DFT results

According to DFT-PBEsol, MnS2 (Fd-3m, #227) has a computed band-gap energy of 0.00 eV. When MnS2 (Pa-3) is measured, the band gap is 2.0 eV (approximate value quoted from Zhou et al.). According to DFT-PBE, YZrTaV (Pmm2, #25) (on the lattice of ScZrTaV) has a computed band-gap energy of 0.00 eV. At the AM05 level, ZnGa4 (P4/nbm, #125) shows a computed band-gap energy of 0.00 eV. According to DFT-PBEsol, ReMoO6 (P4/mmm) (at 2.5 GPa) has a computed band-gap energy of 0.00 eV. According to optB88-vdW, ordered Hf0.5Zr0.5Cl4 (P2, #3) (+0.5% biaxial strain in the (001) plane) has a computed band-gap energy of 3.40 eV. At the HSEsol level, a 2D form of SbSBr (on the lattice of NiSBr) shows a computed band-gap energy of 0.00 eV. According to DFT (LDA), ordered W0.5Mo0.5SSe (P-6m2, #187) (-1.5% biaxial strain in the (0001) plane) has a computed band-gap energy of 0.78 eV. In the lab, W0.5Mo0.5SSe (alloy, P63/mmc) shows an optical gap of 1.74 eV (nanostructure, UV-Vis absorbance). According to DFT-PBEsol, TiGe2S2O4 (P1) (on the lattice of SnGe2S2O4) has a computed band-gap energy of 2.21 eV. According to DFT (LDA), ordered Sc0.4Ga0.2Al0.4N (R3m, #160) (on the lattice of In2GaAl2N5) has a computed band-gap energy of 2.68 eV. At the WC level, CoPtCuNi (P4mm, #99) (on the lattice of CoPtPdNi) shows a computed band-gap energy of 0.00 eV. According to r²SCAN+rVV10, ordered Hf0.25Ti0.75Si (Pmc21, #26) has a computed band-gap energy of 0.00 eV. At the DFT-HSE06 level, ZrTiO4 (Cmmm) (-1% biaxial strain in the (001) plane) shows a computed band-gap energy of 3.62 eV. Experiment gives unstrained ZrTiO4 (alloy, Pbcn) a band gap of 3.65 eV (diffuse reflectance at room temperature).